First-principles data

Compound & Space group & System & Method & Result & lab value \\
\hline
Rb2PdF6 & Fm-3m & - & DFT (PBEsol) & calculated band gap 2.24 eV & - \\
MoTe$_{2}$ & - & atomically thin sheet, uniaxial ΔL/L$_{0}$ = +0.75% along the in-plane direction orthogonal to a shortest lattice vector & DFT (PBEsol) & work function 4.54 eV & - \\
InCrF5 & Cmcm & - & DFT (r2SCAN) & largest spin moment on one atom 3.780 μB & - \\
In$_{3}$Te$_{2}$S & I4/mmm & - & DFT (PBEsol) & volume 27.0 Å³/atom & - \\
PtAl$_{2}$ & I4/mmm & biaxially strained by -1% in the (001) plane & EAM (force field) & energy relative to the unstrained cell 1.207 meV/atom; mean in-plane stress, positive in tension -1.214 GPa & - \\
HfSiO$_{4}$ & I$\bar{4}$m2 & ε$_{biax}$ = +1.5% in the (001) plane, all other strains zero & HSE06@PBE & calculated band gap 5.92 eV & unstrained HfSiO4 (amorphous): band gap = 6.0 eV \\
rock-salt ScN & Fm-3m & - & PET-MAD-S 1.6 (machine-learned potential) & volume 11.2 Å³/atom & volume = 11.46 Å³/atom (diffraction) \\
Co2Pt3Si10 & I4/mmm & at 1.5 GPa & DFT (r2SCAN) & volume 14.3 Å³/atom & - \\
GaAlSe3 & Cm & - & MACE-MPA-0 (machine-learned potential) & formation energy -0.62 eV/atom & - \\
ordered ZnSn$_{0.5}$Ge$_{0.5}$O$_{3}$ & C2/m & uniaxial strain ε = +2% along [001] & DFT (r2SCAN) & longest distance from Ge to its first shell of neighbours 1.988 Å; mean transverse strain -0.270 % & - \\
ordered W$_{0.5}$Mo$_{0.5}$Te$_{2}$ & P$\bar{6}$m2 & - & rVV10 & lowest optical phonon at the zone centre (negative if imaginary) 21.94 cm⁻¹ & - \\
ordered Hf$_{0.5}$Ti$_{0.5}$S$_{2}$ & P$\bar{4}$m2 & at 16 GPa & hybrid DFT (HSE06) & calculated band gap 0.85 eV & - \\